## Rh5AgZn6 (Immm)
r²SCAN results
net spin moment: 0.0 μ_B/atom

## Ni<sub>4</sub>TiGeO<sub>8</sub> (F-43m)
r2SCAN+U+rVV10 results
net spin moment: 0.0 μ_B/atom

## TlCrTe<sub>2</sub> (P-3m1)
r²SCAN results
heat of formation: -0.4 eV/atom

## EuMgPd (Pnma)
r2SCAN+rVV10 results
volume: 23 Å3/atom
measured: volume = 23.96 Å³/atom (diffraction)

## InZr<sub>7</sub>N<sub>8</sub> (Fm-3m)
r²SCAN results
volume: 12 Å3/atom

## PbSe<sub>2</sub> (I4/mcm)
HSE06 with spin-orbit coupling results
Weyl node separation (nodes closest to E<sub>F</sub>, HSE06): 0.00 Å⁻¹
log10 of the conduction electron concentration in cm⁻³ at 300 K (HSE06): 18.4

## CrB-type NiB, (1 1 1) slab
r²SCAN results
r2SCAN E<sub>ads</sub>(NH<sub>3</sub>, molecular): -0.89 eV

## MnFeCo<sub>2</sub> (P4/mmm)
r²SCAN results
largest atom-resolved magnetic moment: 3.25 Bohr magnetons
spontaneous magnetization: 2.33 T
magnitude of the spin polarisation P at the Fermi energy: 20 %
E(lowest non-FM order) − E(FM): 254 meV per magnetic atom